Simulation summary

With PBE, we obtain for Tl3NbSe4 in I-43m, no. 217 a volume of 32.5 A^3/atom.

With PBEsol, we obtain for hexagonal palladium silicide a volume of 13.9 A^3/atom. In experiments on it, the volume is 13.94 Å³/atom (diffraction).

Calculations on L12-ordered CuPt3 with RPBE yield a volume of 15.1 A^3/atom.

With PBEsol, we obtain for ordered Cd0.5Hg0.5S in R3m, no. 160 a volume of 25.1 A^3/atom.

Calculations on GaAl2PSbAs in P1, no. 1 with r2SCAN yield a volume of 23.9 A^3/atom.

With SevenNet-l3i5 (machine-learned potential), we obtain for PtNiGeSi in Pmn21, no. 31 a volume of 14.6 A^3/atom.

Calculations on diamond-cubic Ge in Fd-3m with LDA yield a volume of 22.3 A^3/atom. Measurements on it find a volume of 22.63 Å³/atom (diffraction).

Calculations on NiTiO3 in R3c with rigid-ion Morse (force field) (remark: not the ground state) yield a volume of 10.2 A^3/atom. As measured, NiTiO3 (R-3) has a volume of 10.11 Å³/atom (diffraction).

Calculations on InAlPAs in R3m, no. 160 with PET-MAD-S 1.6 (machine-learned potential) yield a volume of 24.3 A^3/atom.

With r²SCAN+rVV10, we obtain for Sn2SiGeO8 in Immm a volume of 10.2 A^3/atom.

With r²SCAN+D4, we obtain for Cs3SF in Pm-3m a volume of 35.6 A^3/atom.

Calculations on Ga3SeS2 in C2/m, no. 12 with PBE+D3(BJ) yield a volume of 22.8 A^3/atom.

With PBE, we obtain for ScNbInC in P63mc, no. 186 a volume of 17.0 A^3/atom.

With SevenNet-0 (machine-learned potential), we obtain for ordered Ge0.25Si0.75O2 in C2, no. 5 a volume of 15.4 A^3/atom.

With PET-OMat-S (machine-learned potential), we obtain for Cu2AgTaS2Te2 in P2, no. 3 a volume of 26.0 A^3/atom.

Calculations on NaLiNb2O6 in R3, no. 146 with r2SCAN yield a volume of 12.0 A^3/atom.

Calculations on Cd8Zn4Se3S5Te4 in P1 with Stillinger-Weber (force field) yield a volume of 26.6 A^3/atom.

With AM05, we obtain for Pb2MgMoO6 in I4/m, no. 87 a volume of 12.5 A^3/atom.

Calculations on Ga3AsSb2 in Imm2 with PET-OMAD-S (machine-learned potential) yield a volume of 26.5 A^3/atom.

With PBEsol, we obtain for In8N2SbPAs4 in P1 a volume of 24.8 A^3/atom.

Calculations on ordered Na0.5K0.5Cl in P4/mmm, no. 123 with r2SCAN yield a volume of 27.2 A^3/atom.

Calculations on cubic barium titanate in Pm-3m, no. 221 with r2SCAN yield a volume of 12.8 A^3/atom. As measured, it has a volume of 12.86 Å³/atom (diffraction).

With PET-OMat-S+D3(BJ) (machine-learned potential), we obtain for Cs2Ca2BrCl5 in I4/mmm, no. 139 a volume of 32.3 A^3/atom.

With PBE, we obtain for ordered Ge0.5Si0.5O2 in P21/c, no. 14 a volume of 8.9 A^3/atom.

Calculations on half-Heusler TaFeSb in F-43m, no. 216 with PBE yield a volume of 17.6 A^3/atom.

With PBEsol, we obtain for TiSiC2 in P63mc, no. 186 a volume of 11.5 A^3/atom.

Calculations on WMoS2Te2 in Cm, no. 8 with PET-OMAD-S+D3(BJ) (machine-learned potential) yield a volume of 19.3 A^3/atom.

Calculations on CsCl-type CsBr in Pm-3m with PET-OMAD-S (machine-learned potential) yield a volume of 38.1 A^3/atom.

With PET-OMat-S+D3(BJ) (machine-learned potential), we obtain for Ga2Al2P3As in Pm, no. 6 a volume of 20.8 A^3/atom.

With PBE, we obtain for Y2Sc3AlN6 in Pmmm, no. 47 a volume of 12.3 A^3/atom.

With PBEsol, we obtain for Mg2Cu in Fddd a volume of 17.6 A^3/atom. When it is measured, the volume is 18.22 Å³/atom (diffraction).

Calculations on YPtGa3 in I-4m2, no. 119 with MACE-MPA-0 (machine-learned potential) yield a volume of 18.3 A^3/atom.